DFT results

We ran GW (G₀W₀@HSE06) on Y$_4$C$_3$ (space group I$\bar{4}$3d, cubic) (at 3 GPa) and found that its calculated E$_g$ (direct) is 0.946 eV.

We ran PBEsol on FePdNi2N (space group P4/mmm) and found that its density of electronic states g(E) within roughly 0.2 eV on either side of the Fermi level is 0.873 states/eV per atom, its spin polarization around the Fermi energy is -44.92 % and its largest on-site spin moment is 2.693 μB.

We ran r2SCAN on V$_4$Ni$_3$ (space group P6/mmm, hexagonal) and found that its mean atomic volume is 11.9 Å³/atom.

When Hf$_2$ZrCo$_4$Ge$_2$Si$_2$ (space group Immm, orthorhombic) is calculated with PET-OMat-S (machine-learned potential), the mean atomic volume is 14.4 Å³/atom.

When B2 TiPt (space group Pm-3m) is calculated with r2SCAN, the density of electronic states g(E) within roughly 0.2 eV on either side of the Fermi level is 1.279 states/eV per atom and the average v$_F$ is 4.179 10⁵ m/s.

We ran PBEsol on Ag$_2$CuSn$_2$ (space group I4/mmm, tetragonal) and found that its E$_{form}$ is 0.05 eV atom⁻¹.

We ran SevenNet-l3i5 (machine-learned potential) on La$_2$Y$_3$LuO$_9$ (space group P3m1, trigonal) and found that its E$_{form}$ is -3.46 eV atom⁻¹.

We ran LDA on Co$_2$P$_2$O$_7$ (space group C2/m, monoclinic) (spins 120° spiral) and found that its total magnetic moment per atom is 0.00 μB per atom.

When Na$_3$Ca$_3$Sb$_2$Bi (space group P$\bar{6}$2m, hexagonal) is calculated with PBEsol, the E$_{form}$ is -0.75 eV atom⁻¹.

When MoP (space group P$\bar{6}$m2, hexagonal) is calculated with r2SCAN, the lattice constant a is 3.235 angstrom, the length of lattice vector c is 3.181 angstrom, the D$_{calc}$ is 7.310 g cm⁻³, the mean nearest-neighbour distance is 2.453 angstrom, the minimum first-shell coordination distance d$_{min}$ of P is 2.453 angstrom and the longest P bond length in the first coordination shell is 2.453 angstrom. Measurements on it find a = 3.23, c = 3.207 Å (WC type, hexagonal) and a density of 7.34 g/cm³ (hexagonal, 298 K).

When ordered Mg$_{0.25}$Cd$_{0.375}$Hg$_{0.375}$Se$_{0.25}$Te$_{0.75}$ (space group P1, triclinic) is calculated with HSE06, the E$_{form}$ is -0.59 eV atom⁻¹.

We ran SOGGA on Ru$_4$Rh$_2$NiAl$_7$ (space group C2/m, monoclinic) (at 9 GPa) and found that its density of electronic states g(E) within roughly 0.4 eV on either side of the Fermi level is 0.322 states/eV per atom.

We ran revTPSS on Ga$_4$AlN$_2$P$_3$ (space group R3m, rhombohedral) (at 10 GPa) and found that its calculated E$_{gap}$ is 0.00 eV.

We ran OFR2 on ZrRhGa (space group P-62m) and found that its density of electronic states g(E) within roughly 0.2 eV on either side of the Fermi level is 0.586 states/eV per atom.

We ran MACE-MPA-0+D3(BJ) (machine-learned potential) on fergusonite LuNbO$_4$ (-2% uniaxial strain along [010]) and found that its mean atomic volume is 11.8 Å³/atom.

When Cu3Au-type TiPt$_3$ (+0.5% uniaxial strain along [001]) is calculated with MEAM (force field), the mean atomic volume is 15.4 Å³/atom. In the lab, unstrained TiPt3 (Pm-3m) shows a volume of 14.80 Å³/atom (diffraction).

We ran PBEsol on CaPtGa$_6$ (space group P4/mmm, tetragonal) and found that its density of electronic states g(E) within roughly 0.2 eV on either side of the Fermi level is 0.288 states/eV per atom.

When Hf2Zr5C3N4 (space group R3m) (at 8 GPa) is calculated with BEEF-vdW, the calculated E$_{gap}$ is 0.00 eV.

When Nb$_5$Si$_3$ (space group I4/mcm, tetragonal) (-2.4% biaxial strain in the (110) plane) is calculated with MACE-MPA-0 (machine-learned potential), the total energy per atom referenced to zero strain is 26.92 meV per atom and the average in-plane normal stress (+ tensile, − compressive) is -11.48 GPa.

When antifluorite Rb2O (space group Fm-3m) is calculated with DSH+SOC, the calculated E$_g$ (direct) is 4.990 eV.

When Ni2Al (space group I4/mmm) is calculated with LDA, the bulk elastic modulus is 203 GPa.

We ran SevenNet-0 (machine-learned potential) on Cs2RhCl2Br4 (space group I4/mmm) and found that its E$_{form}$ is -1.26 eV atom⁻¹.

When Pd4Ni (space group R-3m) (spins ferromagnetic) is calculated with BEEF-vdW, the density of electronic states g(E) within roughly 0.4 eV on either side of the Fermi level is 1.559 states/eV per atom, the spin polarization around the Fermi energy is -36.12 % and the largest on-site spin moment is 0.928 μB.

When Mn3Au5 (space group Cmmm) (at 6 GPa) is calculated with PBEsol, the density of electronic states g(E) within roughly 0.2 eV on either side of the Fermi level is 0.481 states/eV per atom, the spin polarization around the Fermi energy is -29.58 % and the largest on-site spin moment is 3.918 μB.

We ran PBEsol on Ti$_3$Se$_4$ (space group C2/m, monoclinic) (+0.75% uniaxial strain along [001]) and found that its longest Ti bond length in the first coordination shell is 2.729 angstrom and its mean transverse strain ε$_{trans}$ is -0.288 %.

We ran CAM-B3LYP+SOC on SrPbCr2O8 (space group I-4m2) and found that its calculated E$_{gap}$ is 6.80 eV.

When SrRuAs (space group P4/nmm, tetragonal) is calculated with BEEF-vdW, the mean atomic volume is 26.0 Å³/atom.

We ran r2SCAN+SOC on Mo$_3$Ru$_3$Ga$_2$ (space group R3m, rhombohedral) (remark: doubtful: the average over energy may be far from the value at the Fermi level itself, and can even change the other way) and found that its density of electronic states g(E) within roughly 0.2 eV on either side of the Fermi level is 0.338 states/eV per atom.

We ran LDA on KTlBr$_2$ (space group R$\bar{3}$m, rhombohedral) and found that its E$_{form}$ is -1.47 eV atom⁻¹.

We ran r2SCAN+D3(BJ) on C$_{22}$H$_{10}$Cl$_4$N$_2$ (space group P$\bar{1}$, triclinic) (at 1 GPa) (remark: doubtful) and found that its directional harmonic mean hole mass ⟨1/m$_h$*⟩⁻¹ is 1.975 mₑ.

We ran rVV10 on COS (space group R3m, rhombohedral) (at 2 GPa) and found that its calculated E$_{gap}$ is 4.11 eV.

When Ti$_3$Ag$_3$Ni$_2$ (space group R$\bar{3}$m, rhombohedral) is calculated with SevenNet-l3i5 (machine-learned potential), the mean atomic volume is 15.8 Å³/atom.